First-principles data

DD-r2SCANH run on LaAsO₄ (lanthanum arsenate) in I4₁/a, #88 finished: theoretical smallest direct gap = 7.656 eV
Stillinger-Weber (force field) run on CdHgSeTe in R3m, +3% biaxial strain in the (0001) plane finished: lowest optical phonon at the zone centre (negative if imaginary) = 32.78 cm⁻¹
r2SCAN run on Cu4Ni in C2/m finished: formation energy = 0.02 eV per atom
rev-vdW-DF2 run on AlBN₂ in Pm, #6, biaxially strained by +1.2% in the (100) plane finished: energy relative to the unstrained cell = 2.274 meV/atom, mean in-plane stress, positive in tension = 3.260 GPa
PBEsol run on PbMgC₂O₆ in R3̄, #148 finished: shear modulus (Hill average) = 36.56 GPa, Young's modulus (Hill average) = 96.33 GPa, elastic constant C11 = 189.0 GPa, elastic constant C12 = 71.81 GPa, elastic constant C13 = 61.19 GPa
r2SCAN run on FeTe (iron(II) telluride) in Fm3̄m, #225 (remark: not the ground state) finished: magnetic moment = 1.82 μB per atom
HSE06 run on A15 Nb₃Te finished: density of states within about 0.2 eV of the Fermi level = 0.478 states/eV per atom
r2SCAN+D3(BJ) run on BaSb2As2O11 in R-3m finished: volume = 15.3 Å³ per atom
HSE06 run on ordered Mg₀.₇₅Cd₀.₂₅Te in P4̄3m, #215, under 4 GPa pressure finished: theoretical smallest direct gap = 3.016 eV; vs measured: Mg0.75Cd0.25Te (alloy, F-43m): band gap = 2.8 eV (film)
PET-OMat-S (machine-learned potential) run on Sc₃Co₂PdAg₃Zn₃ in Imm2, #44 finished: shear modulus (Hill average) = 18.34 GPa, Young's modulus (Hill average) = 51.52 GPa, highest zone-centre vibration of the computed cell = 232.4 cm⁻¹, energy of mixing from ScPdAgZn and ScCoAgZn in the F-43m structure = -3.918 meV/atom, Poisson's ratio (Hill average) = 0.405, longitudinal speed of sound in a polycrystal = 3.911 km/s
LDA+U run on OsP4 in C2221 finished: volume = 15.3 Å³ per atom
SevenNet-l3i5 (machine-learned potential) run on L12 FePd3 in Pm-3m, +3% biaxial strain in the (110) plane (remark: without LO-TO splitting) finished: highest zone-center phonon = 232 cm⁻¹
HSE06 run on SrZn₄ in I4/mmm, #139 finished: lowest optical phonon at the zone centre (negative if imaginary) = 74.77 cm⁻¹
r2SCAN run on GaAlBP₃ in P3m1, #156, under 8 GPa pressure finished: lowest optical phonon at the zone centre (negative if imaginary) = 75.96 cm⁻¹, mean lattice thermal conductivity at 300 K = 42.60 W/(m K), lattice thermal conductivity across the c axis at 300 K = 48.38 W/(m K), lattice thermal conductivity along the c axis at 300 K = 31.04 W/(m K), mean lattice thermal conductivity at 300 K with a single isotope of each element = 44.30 W/(m K)
EAM (force field) run on Pd₃Cu₂Ag in P3̄m1, #164 finished: highest zone-centre vibration of the computed cell = 206.7 cm⁻¹, energy of mixing from PdCu and PdAg in the Pm-3m structure = 13.42 meV/atom
HSE06 run on VSn₂Se₄Te₂ in C2/m, #12, in the unit cell of VPt₂Se₄Te₂ finished: theoretical band gap = 0.00 eV
r2SCAN run on ordered Zr₀.₅Ti₀.₅SnC₂ in P3m1, #156 finished: density = 5.689 g/cm³, mean distance to the nearest neighbour = 2.130 Å, lattice constant a = 3.531 Å, lattice constant c = 11.48 Å, mean distance from the Zr site to its 4 nearest neighbours = 2.181 Å
HSE06 run on ordered In₀.₄Ga₀.₄Al₀.₂As in I4̄m2, #119, biaxially strained by -1.6% in the (001) plane finished: theoretical band gap = 1.13 eV
r2SCAN run on LiSe in Immm, #71 finished: theoretical band gap = 0.00 eV
r2SCAN+D3(BJ) run on Sn₃Si₂Ge in Cm, #8 finished: energy of mixing from SnGe and SnSi in the Imm2 structure = 11.58 meV/atom
LDA run on ordered CaHg₀.₅Zn₀.₅S₂ in R3m, #160 finished: theoretical band gap = 0.84 eV
PBEsol+D3 run on ZnAlAsSe in R3m, #160, biaxially strained by -1.5% in the (0001) plane finished: volume = 21.6 Å³ per atom
r2SCAN+D3(BJ)-ATM run on NaAlP2Se3S3 in P1 finished: energy of mixing from NaAlP2Se6 and NaAlP2S6 in the C2 structure = 5.924 meV/atom
HSE06 run on SrAu2Al3 in P6/mmm finished: volume = 20.0 Å³ per atom
r2SCAN+D3(BJ) run on RhScAl₂S₆ in R3̄, #148 finished: volume = 18.2 Å³ per atom
HSE06 run on Ta₂PtCu₃ in R3̄m, #166 (remark: without LO-TO splitting) finished: highest zone-center phonon = 344 cm⁻¹
PBEsol run on Al2BP3 in Imm2, +0.75% biaxial strain in the (001) plane finished: volume = 17.3 Å³ per atom
r2SCAN run on ZrGa₂Al in I4̄m2, #119 finished: resistivity from phonons at 300 K (in the basal plane) = 12.38 μΩ cm, resistivity from phonons at 300 K (along c) = 13.96 μΩ cm, electron-phonon coupling constant λ = 0.284, electrons' mean free path at 300 K = 12.74 nm
r2SCAN+rVV10 run on BaAl2PtSi in I4mm finished: volume = 20.8 Å³ per atom
HSE06 run on LiAlI₄ (lithium tetraiodoaluminate) in I4̄, #82, biaxially strained by -0.5% in the (100) plane finished: lattice constant c = 11.34 Å, density = 3.458 g/cm³, mean distance to the nearest neighbour = 2.590 Å, shortest distance from I to its first shell of neighbours = 2.550 Å, longest distance from I to its first shell of neighbours = 2.794 Å, strain normal to the (100) plane = 0.699 %
LDA run on YAu₂Zn₃ in P6/mmm, #191 finished: density of states within about 0.2 eV of the Fermi level = 0.409 states/eV per atom
PBEsol run on AgCuHgGeSe₄ in I4̄, #82 finished: elastic constant C44 = 26.75 GPa, Poisson's ratio (Hill average) = 0.362, longitudinal speed of sound in a polycrystal = 3.629 km/s, transverse speed of sound in a polycrystal = 1.686 km/s, elastic Debye temperature = 195.4 K